ScInAlN3 (#156), uniaxially strained by +1% along [0001]
functional: GGA-PBEsol
remark: without LO-TO splitting
top zone-centre optical mode: 658 1/cm

RhPtNiAl3 (#99)
functional: GGA-PBEsol
density of states within about 0.2 eV of the Fermi energy: 0.369 states/eV per atom
VRH shear modulus G: 67.01 GPa
VRH Young's modulus: 180.3 GPa
c11: 250.8 GPa
c12: 154.8 GPa
c13: 178.8 GPa

HfZr3N4 (#139)
functional: MACE-MPA-0 (machine-learned potential)
bulk modulus K: 258 GPa

Al2InN3 (#164)
functional: optB88-vdW
formation energy from the elements: -0.94 eV per atom

HgZnSSe (#160)
functional: GGA-PBE
formation energy from the elements: -0.43 eV per atom

TiTaCu2 (Fm-3m)
functional: EAM (force field)
VRH shear modulus G: 35.61 GPa
VRH Young's modulus: 98.49 GPa
c11: 148.1 GPa
c12: 136.4 GPa
c44: 92.63 GPa
Hill-averaged Poisson ratio: 0.383

rock-salt SrS (#225), 2 GPa
functional: HSE06@PBE
calculated Eg (direct): 3.910 eV
experiment: SrS (NaCl structure, Fm-3m) at ambient pressure: smallest direct gap = 4.83 eV (2 K, at X)

Ru2IrNi (#187)
functional: PET-OMAD-S (machine-learned potential)
bulk modulus K: 303 GPa

Mo2GeSi (Fm-3m), on the lattice of Ru2GeSi
functional: GGA-PBEsol
net spin moment: 0.00 μB/atom

rock-salt ZrC (#225)
functional: LDA
mean atomic volume: 12.5 Å^3/atom
experiment: volume = 12.98 Å³/atom (298 K, diffraction)

CdAs2O6 (P-31m)
functional: GGA-PBEsol
lattice parameter along the a axis: 4.898 angstrom
c-axis lattice parameter: 4.889 angstrom
crystal density: 5.855 g cm⁻³
average nearest-neighbour interatomic distance: 1.910 angstrom
shortest center-to-vertex distance in the Cd coordination polyhedron: 2.312 angstrom
longest Cd–X distance (X = first-shell neighbor): 2.312 angstrom
experiment: a = 4.83, c = 4.87 Å (PbSb2O6 type)

orthorhombic RuB2
functional: GGA-PBEsol
formation energy from the elements: -0.32 eV per atom

LaRh2Ge2 (#139)
functional: r2SCAN+rVV10
mean atomic volume: 18.5 Å^3/atom

Al3NP2 (#156), lattice fixed to that of Ga3NP2
functional: B3LYP
calculated Eg (direct): 1.433 eV

pyrite-type PtSb2 (#205)
functional: PET-OMAD-S (machine-learned potential)
remark: without LO-TO splitting
top zone-centre optical mode: 189 1/cm
experiment: highest zone-centre phonon = 202 cm⁻¹ (single crystal, 295 K, far-infrared reflectivity)

WP (#187)
functional: r²SCAN
basal-plane resistivity scaling figure of merit (ρ0λ): 12.35 10⁻¹⁶ Ω m²
ρλ along the c-axis: 8.177 10⁻¹⁶ Ω m²

Lu (#194)
functional: GGA-PBEsol
room-temperature resistivity: 38.6 uOhm cm
experiment: resistivity = 60 μΩ cm (hcp, 298 K)

AlB2-type TaB2 (P6/mmm)
functional: GGA-PBE
remark: doubtful; without LO-TO splitting
top zone-centre optical mode: 801 1/cm

AlAs, under biaxial strain of +1.5% in the (110) plane, other dimensions fixed
functional: r2SCAN+D3(BJ)
remark: without LO-TO splitting
top zone-centre optical mode: 354 1/cm
experiment: unstrained AlAs (zinc blende, F-43m): highest zone-centre phonon = 363 cm⁻¹ (Raman)

CdZn3Se4 (#8)
functional: HSE06@PBE
calculated VBM–CBM gap: 1.99 eV
experiment: CdZn3Se4 (alloy, F-43m): band gap = 2.46 eV (film, 15 K, photoluminescence)

LiPb2Sn (#225)
functional: GGA-PBEsol
remark: without LO-TO splitting
top zone-centre optical mode: 166 1/cm

15R-SiC
functional: GGA-PBEsol
energy relative to zinc blende: -1.19 meV per atom

pyrite-type OsS2
functional: WC
remark: doubtful
density of states within about 0.4 eV of the Fermi energy: 0.067 states/eV per atom

GaAlP2 (P-4m2), +3.6% biaxial strain in the (110) plane
functional: GGA-PBEsol
remark: doubtful
perpendicular strain ε⊥ along the (110) normal: -3.616 %